Computed values

Crystal & Space group & Case & measured & Functional & Remark & Result \\
\hline
CsCuZrSe3 & Cmcm & S substituting for Se (6-fold site), 1 in 18 & - & HSE & - & theoretical widest gap near the Fermi level 1.078 eV; theoretical gap between filled and empty levels 1.078 eV \\
Ag2Ge4As3P3 & P1 & - & - & r²SCAN & - & volume 22.3 Å³ per atom \\
LiBaNb$_2$O$_6$ & P4/mmm, no. 123 & - & - & SevenNet-l3i5 (machine-learned potential) & - & volume 13.6 Å³ per atom \\
Ag$_4$Cl$_3$Br & I$\bar{4}$2m, no. 121 & Te on the Cl site (site 2 of 2), 1 in 12 & - & r²SCANh & - & theoretical widest gap near the Fermi level 1.389 eV; theoretical gap between filled and empty levels 0.000 eV; largest spin moment on one atom 0.319 μB \\
τ-MnAl & - & - & MnAl (τ, P4/mmm): ordered moment 1.94 μB (for Mn) & r²SCAN+rVV10 & - & density of states within about 0.4 eV of the Fermi level 0.515 states/eV per atom; spin polarisation near the Fermi level -41.31 %; largest spin moment on one atom 2.830 μB \\
SrPb$_2$F$_6$ & Immm, no. 71 & (001)-oriented surface, 6.2 Å film & - & HSE & - & surface energy 0.28 J/m² \\
KRhSe$_2$ & R3m, no. 160 & (11$\bar{2}$0)-oriented surface, 7.7 Å film & - & r²SCAN & - & mean distance to the nearest neighbour 2.609 Å; distance between the film's outermost nuclei 6.775 Å; shortest distance between two atoms 2.369 Å \\
LaNiCu2 & R3m & (11-20) surface, 8.2 Å film & - & vdW-DF3-opt1 & - & density of states within about 0.2 eV of the Fermi level 0.649 states/eV per atom \\
SrRuGe3 & I4mm & - & - & r²SCAN+SOC & - & formation energy -0.42 eV per atom \\
Ag$_2$CuSnTe$_4$ & I$\bar{4}$2m, no. 121 & (100)-oriented surface, 15.3 Å film & - & GGA-PBEsol & - & density of states within about 0.2 eV of the Fermi level 0.415 states/eV per atom \\
BeGeN$_2$ & Pna2$_1$, no. 33 & (100)-oriented surface, 12.9 Å film & bulk BeGeN2 (Pmc21): band gap 4.9 eV (powder, diffuse reflectance) & HSE & - & theoretical band gap 2.69 eV \\
beta-ZrSi & - & (100)-oriented surface, 11.2 Å film & - & BLYP & - & work function 3.60 eV \\
CaNiRuGe$_2$ & I$\bar{4}$m2, no. 119 & (100)-oriented surface, 8.0 Å film & - & r²SCAN & - & mean distance to the nearest neighbour 2.489 Å; distance between the film's outermost nuclei 6.442 Å; shortest distance between two atoms 2.296 Å \\
CoPt$_2$Cu$_4$ & Immm, no. 71 & (100)-oriented surface, 6.7 Å film & - & r²SCAN & - & magnetic moment 0.33 μB per atom \\
Sc8Al3InSe4 & R-3m & - & - & r²SCAN & doubtful: the cell and its end members may not have kept one structure & energy of mixing from Sc2InSe and Sc2AlSe in the R-3m structure 5.136 meV/atom \\
AuAl & Pnma, no. 62 & (010)-oriented surface, 7.0 Å film & bulk AuAl (phase not stated): band gap 0 eV (metallic, no gap) & GGA-PBEsol & - & theoretical band gap 0.00 eV \\
KLaZr$_2$O$_6$ & C2/m, no. 12 & - & - & LDA & doubtful: it includes the strain energy of another functional's geometry & formation energy -3.39 eV per atom \\
HfAuN & - & (010) film, about 10 Å thick (on the ordered crystal's own axes), with Hg for the outermost Au & - & HSE & - & density of states within about 0.2 eV of the Fermi level 0.154 states/eV per atom \\
γ-CuMoO$_4$ & P$\bar{1}$, no. 2 & F on the O site (site 6 of 12), 1 in 24 & - & r²SCAN & - & lattice constant a 6.317 Å; lattice constant b 8.007 Å; lattice constant c 9.708 Å; mean distance from the doped site to its nearest neighbour 1.915 Å; change in volume per atom 0.331 % \\
ScGe$_2$BiTe$_5$ & R3m, no. 160 & - & - & LDA & - & density of states within about 0.4 eV of the Fermi level 0.231 states/eV per atom \\
orthorhombic CaTiO$_3$ & Pnma, no. 62 & - & band gap 3.6 eV (approximate) & DD-RSH-CAM & - & theoretical widest gap near the Fermi level 5.057 eV; theoretical gap between filled and empty levels 5.057 eV \\
Cu$_3$Zn & P6$_3$/mmc, no. 194 & - & Cu3Zn (phase not stated): formation enthalpy -30.1 kJ/mol, or -0.0781 eV/atom (298 K) & GGA-PBEsol & - & formation energy -0.07 eV per atom \\
Ga$_3$Al$_2$Sb$_5$ & C2, no. 5 & (100)-oriented surface, 4.8 Å film & - & r²SCAN & - & ionization energy 4.55 eV \\
Ta$_2$W$_3$TiC$_6$ & P4mm, no. 99 & Sn on the Ta site (site 2 of 2), 1 in 8 & - & r²SCAN & - & density of states within about 0.4 eV of the Fermi level 0.360 states/eV per atom \\